DFT results

We ran DFT (PBEsol) on Bi incorporated on the La sublattice (Bi_La) in orthorhombic lanthanum scandate (1 in 8) and found that its cell length a is 5.772 Å, its b-axis lattice constant is 8.040 Å, its lattice parameter c is 5.626 Å, its average bond length at the dopant site (8 nearest neighbors) is 2.626 Å and its relative change in volume per atom is -0.086 %.
We ran MACE-MPA-0 (machine-learned potential) on the (110) surface of Cr3Te in Fm-3m (6.3 Å film) and found that its E_surf is 0.95 J m-2.
We ran DFT (PBEsol) on the (0001) surface of ilmenite-type MnNiO3 in R-3 (9.1 Å film) (remark: not the ground state; doubtful) and found that its vacuum work function is 5.08 eV.
When In2Al2SbPAs2 in Pm is calculated with r2SCAN meta-GGA, the atomic volume is 26.3 Å³ per atom.
When PtSn₂Se₆ in #148 is calculated with PBE+D3(BJ), the ρ_calc is 7.048 g cm⁻³, the average nearest-neighbor distance is 2.571 Å, the cell length a is 6.602 Å, the lattice parameter c is 16.97 Å, the average nearest-neighbor distance around Pt (CN = 6) is 2.526 Å and the average nearest-neighbor distance around Sn (CN = 6) is 2.730 Å.
When ordered Ge₁.₅Si₁.₅N₄ in #146 is calculated with HSE06@PBE, the calculated widest band gap in the vicinity of the Fermi level is 4.611 eV and the calculated energy separation between the highest filled and lowest empty states is 4.611 eV.
When ordered Ge₀.₂₅Sn₀.₂₅Si₀.₅O₂ in #10 is calculated with r2SCAN meta-GGA, the formation enthalpy is -2.26 eV atom⁻¹.
When a slab cut parallel to the (001) plane of ordered Hf₀.₅Zr₀.₅Si (about 12 Å thick (on the ordered crystal's own axes), with Nb for the outermost Zr) is calculated with DFT (PBEsol), the vacuum work function is 3.59 eV.
When the (112̄0) face of AgScS₂ in #160 (7.4 Å film) is calculated with PET-OMAD-S (machine-learned potential), the E_surf is 0.57 J m-2.
When P incorporated on the Se sublattice (P_Se) (next to 1 Mo and 2 W) in a sheet of ordered W₀.₅Mo₀.₅SSe (1 in 12) is calculated with DFT (PBE) (remark: doubtful), the vacuum work function is 5.83 eV.
We ran DFT (PBEsol) on ordered PtSSe₀.₇₅Te₀.₂₅ in #1 and found that its electronic density of states near the Fermi level (within about 0.4 eV) is 0.232 states/eV per atom.
When tantala in #65 is calculated with HSE06@PBE, the calculated widest band gap in the vicinity of the Fermi level is 3.978 eV and the calculated energy separation between the highest filled and lowest empty states is 3.978 eV. When Ta2O5 (phase not stated) is measured, the band gap is 3.9 eV.
We ran DFT (PBE) on TiNiSi in P4/nmm and found that its cell length a is 3.608 Å, its lattice parameter c is 6.207 Å, its ρ_calc is 5.533 g cm⁻³, its average nearest-neighbor distance is 2.436 Å and its minimum interatomic distance is 2.356 Å.
We ran DFT (PBE) on HfTi₂CN₂ in #156 (under +1% of biaxial strain in the (0001) plane) and found that its electronic density of states near the Fermi level (within about 0.4 eV) is 0.356 states/eV per atom.
We ran HSE06@PBE on CaFCl in #194 and found that its calculated lowest direct bandgap is 7.251 eV.
When lithium tetraiodoaluminate in #115 is calculated with PBE+D3(BJ), the stiffness matrix element C11 is 23.11 GPa, the stiffness matrix element C12 is 31.18 GPa, the stiffness matrix element C13 is 23.51 GPa, the stiffness matrix element C33 is 21.44 GPa and the stiffness matrix element C44 is 7.14 GPa.
When InGaNAs in P3m1 is calculated with DFT (PBE), the calculated band gap E_g is 0.00 eV.
When the (100) face of ordered PdGe₀.₅Si₀.₅ in #31 (3.5 Å film) is calculated with revPBE, the electronic density of states near the Fermi level (within about 0.2 eV) is 0.424 states/eV per atom.
When GaAl₂TiO₆ in #146 is calculated with RPBE (remark: doubtful: it includes the strain energy of another functional's geometry), the formation enthalpy is -2.34 eV atom⁻¹.
When the (112̄0) face of InAgGe₂O₆ in #148 (5.2 Å film) is calculated with DFT (PBEsol), the ionisation energy is 5.71 eV.
When a neutral Pt-on-Cu antisite defect (Pt_Cu) (next to 8 Al and 2 Ru) in Al₈Cu₂PtRu in #21 (36-atom cell) is calculated with DFT-LDA, the electronic density of states near the Fermi level (within about 0.4 eV) is 0.417 states/eV per atom.
We ran r2SCAN meta-GGA on the (110) face of sphalerite (zinc sulphide) (7.7 Å film) and found that its CBM depth below vacuum is 3.45 eV. As measured, it has an electron affinity of 3.8 eV ((110) face, photoemission ionisation energy minus band gap).
We ran DFT (PBEsol) on the (010) face of ordered GaAs₀.₂₅Sb₀.₇₅ in #8 (6.4 Å film) and found that its CBM depth below vacuum is 4.55 eV.
When Sr2ZrTiO6 in P4/mmm is calculated with DFT (PBE), the formation enthalpy is -3.20 eV atom⁻¹.
We ran r2SCAN meta-GGA on Cd incorporated on the Al sublattice (Cd_Al) in AlRh₃ in #194 (1 in 6) and found that its cell length a is 5.424 Å, its lattice parameter c is 4.375 Å, its average bond length at the dopant site (12 nearest neighbors) is 2.747 Å and its relative change in volume per atom is 1.692 %.
We ran DFT-LDA on a neutral Bi-on-Te antisite defect (Bi_Te) (site 2 of 7) in GeBi₃SbTe₇ in #156 (36-atom cell) and found that its calculated widest band gap in the vicinity of the Fermi level is 0.214 eV and its calculated energy separation between the highest filled and lowest empty states is 0.000 eV.
When the (100) face of MnCuAs in #129 (7.1 Å film) is calculated with DFT (PBE) (remark: not the ground state), the calculated band gap E_g is 0.00 eV.
We ran PET-OMAD-S (machine-learned potential) on a neutral Se interstitial in BaSe3 in P-421m (32-atom cell, Se-rich) and found that its defect formation enthalpy ΔH_f is 1.35 eV.
When the (110) surface of SrAg2 in Imma (10.3 Å film) is calculated with DFT (PBE), the vacuum work function is 3.16 eV.
When a slab cut parallel to the (010) plane of ordered W₀.₅Mo₀.₅Si₂ (about 8 Å thick ({001} on the underlying tetragonal axes), with Ge for the outermost Si) is calculated with PW91 (remark: doubtful), the electronic density of states near the Fermi level (within about 0.2 eV) is 0.544 states/eV per atom.
We ran PET-MAD-S 1.6 (machine-learned potential) on Ge incorporated on the Si sublattice (Ge_Si) (site 2 of 2) in palladium silicide in #157 (1 in 9) and found that its substitution energy is 0.70 eV.
When the (101̄0) face of wurtzite germanium carbide in #186 (8.4 Å film, hydrogen-capped) is calculated with DFT (PBEsol), the ionisation energy is 4.44 eV.